Simulation summary

Crystal; Space group; Method; Thermal expansion along c at 300 K by a learned potential [10⁻⁶/K]; measured
Hf14Bi; R-3; a learned potential, quasi-harmonic to first order, on a structure that the potential relaxed and DFT didn't; 6.2; -
HfOs; Pm-3m; a learned potential, quasi-harmonic to first order, on a structure that the potential relaxed and DFT didn't; 5.3; -
NaBaTa2O6; Fm-3m; a learned potential, quasi-harmonic to first order, on a structure that the potential relaxed and DFT didn't; 5.0; -
tetragonal LaVO4; I41/amd; a learned potential, quasi-harmonic to first order, on a structure that the potential relaxed and DFT didn't; 6.3; LaVO4 (P21/c): linear thermal expansion coefficient = 9.74 10⁻⁶/K (303 to 1173 K, high-temperature powder XRD)
HgSc2Se4; Fd-3m; a learned potential, quasi-harmonic to first order, on a structure that the potential relaxed and DFT didn't; 6.9; -
Hf14Sn; R-3; a learned potential, quasi-harmonic to first order, on a structure that the potential relaxed and DFT didn't; 6.1; -
Mn2S3O12; P212121; a learned potential, quasi-harmonic to first order, on a structure that the potential relaxed and DFT didn't; 9.6; -
CuCrO2; R-3m; a learned potential, quasi-harmonic to first order, on a structure that the potential relaxed and DFT didn't; 1.4; -
BaSb2O6; P-31m; PET-MAD, quasi-harmonic to first order, on a structure that the potential relaxed and DFT didn't; 7.0; -
B2SeS; R-3m; a learned potential, quasi-harmonic to first order, on a structure that the potential relaxed and DFT didn't; 6.9; -
MgHgTe2; I-42d; a learned potential, quasi-harmonic to first order, on a structure that the potential relaxed and DFT didn't; 2.8; -
ZrFe4As2; P42/mnm; a learned potential, quasi-harmonic to first order, on a structure that the potential relaxed and DFT didn't; 4.9; -